| Formula | Symmetry | System | expt. | Theory | Result |
|---|---|---|---|---|---|
| As$_2$Ge$_2$Te$_5$ | P3m1 | ordering with P3m1 symmetry, 14% of pairs unlike | - | rev-vdW-DF2 | DOS near E$_F$ (about ±0.4 eV) 0.288 states/eV per atom; E − E(P$\bar{3}$m1 order, 29% unlike pairs) 7.905 meV/atom |
| Ag$_2$CoSn | Pm | collinear AFM, moments changing sign from one (010) plane to the next | - | DFT-PBEsol | DOS near E$_F$ (about ±0.4 eV) 0.749 states/eV per atom; maximum local spin moment 1.409 μ_B; energy difference ΔE relative to the calculation started from ferromagnetic (FM) order -10.47 meV per Co atom |
| platinum digermanide (PtGe$_2$) | Cmce | - | - | revTPSS | DOS near E$_F$ (about ±0.4 eV) 0.319 states/eV per atom |
| Ba2CaNb3O9 | Cmmm | +1% uniaxial strain along [100] | - | DFT-PBE | DOS near E$_F$ (about ±0.4 eV) 0.236 states/eV per atom |
| C$_5$Hf$_3$Nb$_3$ | Cm | - | - | DFT-PBE | DOS near E$_F$ (about ±0.4 eV) 0.294 states/eV per atom |
| sodium iridate (Na$_2$IrO$_3$) | C2/m | - | ordered moment = 0.22 μB (single crystal, for Ir, single-crystal neutron diffraction) | rSCAN | DOS near E$_F$ (about ±0.4 eV) 0.350 states/eV per atom; spin polarisation in the vicinity of the Fermi level -70.03 %; maximum local spin moment 0.609 μ_B |
| SiTi3Se8 | P-4m2 | at 1 GPa | - | DFT (LDA) | DOS near E$_F$ (about ±0.4 eV) 0.392 states/eV per atom |
| B$_5$N$_8$Sb$_3$ | P3m1 | cell parameters taken from Al$_3$B$_5$N$_8$ | - | PBE+D3(BJ) | DOS near E$_F$ (about ±0.4 eV) 0.141 states/eV per atom |